At the GW (G0W0 from PBE) level, AlBNP (P3m1) shows a theoretical smallest direct gap of 2.301 eV. At the DFT-PBE level, AlGaO₆Rb₆ (Cm) (-1.2% (001) biaxial strain) shows a theoretical smallest direct gap of 2.491 eV. At the PBEsol0 level, Ba2ZrTiO6 (P4/mmm) (+1% uniaxial strain along [001]) shows a theoretical smallest direct gap of 4.143 eV. At the DFT-PBEsol level, zinc(II) selenide (constrained to the ZnS lattice) shows a theoretical smallest direct gap of 1.876 eV. As measured, unstrained ZnSe (wurtzite, P63mc) has a band gap of 2.8 eV (300 K, direct). At the DFT-r2SCAN level, LaBiAl2O6 (R32) shows a theoretical smallest direct gap of 3.136 eV. According to DFT (LDA), double perovskite Ba₂MoO₆Zn has a theoretical smallest direct gap of 2.363 eV. At the DFT-PBEsol level, zinc-blende SiGe (F-43m) shows a theoretical smallest direct gap of 1.577 eV. According to HSE06@PBE, Al₂BGaP₄ (Pm) (-1% (001) biaxial strain) has a theoretical smallest direct gap of 1.681 eV. At the HSE06@PBE level, beta-gallium(II) sulfide (-1.5% (0001) biaxial strain) shows a theoretical smallest direct gap of 2.951 eV. When unstrained GaS (hexagonal layered, P63/mmc) is measured, the smallest direct gap is 3.1 eV. At the HSE06@PBE level, MgO₆Sn₅ (P4mm) (-1.5% (001) biaxial strain) shows a theoretical smallest direct gap of 2.052 eV. At the r²SCAN+rVV10 level, CdO₂Zn (P3m1) shows a theoretical smallest direct gap of 0.374 eV. At the HSE06@PBE level, Na6AsPO8 (P23) (at 2.5 GPa) shows a theoretical smallest direct gap of 5.461 eV. According to HSEsol, InGaAl2N4 (P3m1) (+1% biaxial strain in the (0001) plane) has a theoretical smallest direct gap of 2.297 eV. According to GLLB-SC, wurtzite copper iodide (+0.8% [0001] uniaxial strain) has a theoretical smallest direct gap of 2.549 eV. Experimentally, unstrained CuI (sphalerite, F-43m) has a band gap of 3.06 eV (298 K). At the DFT-PBEsol level, wurtzite cadmium telluride (P6₃mc) shows a theoretical smallest direct gap of 0.688 eV. When CdTe (P63mc) is measured, the band gap is 1.47 eV (film, UV-Vis absorption). According to HSE06@PBE, TlO4Cl (F-43m) (+2.25% biaxial strain in the (110) plane) has a theoretical smallest direct gap of 6.154 eV. According to HSE06@PBE, CdO₂Sn (P4mm) has a theoretical smallest direct gap of 1.435 eV. At the DFT-PBE level, SiO2 (P6222) shows a theoretical smallest direct gap of 5.750 eV. In experiments on SiO2 (P42/mnm), the optical gap is 8.75 eV (single crystal, 290 K, optical absorption threshold). According to PBE0, Al₂InN₄Sc (P2/m) (+2.4% [001] uniaxial strain) has a theoretical smallest direct gap of 3.840 eV. At the optB88-vdW level, Mo₃SeTe₇W (P3m1) ((0001) in-plane biaxial strain of +1.5%, no out-of-plane cell relaxation) shows a theoretical smallest direct gap of 0.640 eV. At the RPBE level, cubic STO (Pm3̄m) (constrained to the BaTiO₃ lattice) shows a theoretical smallest direct gap of 2.140 eV. As measured, unstrained SrTiO3 (cubic perovskite, Pm-3m) has a smallest direct gap of 3.77 eV (single crystal, 300 K, spectroscopic ellipsometry). At the DFT-HSE06 level, Mo₃O₁₂W (Pm) shows a theoretical smallest direct gap of 3.585 eV. At the HSE06+D3(BJ) level, C₅PbSi₄ (R3m) shows a theoretical smallest direct gap of 1.863 eV. At the GLLB-SC level, GaAlN2 (P-4m2) shows a theoretical smallest direct gap of 4.433 eV.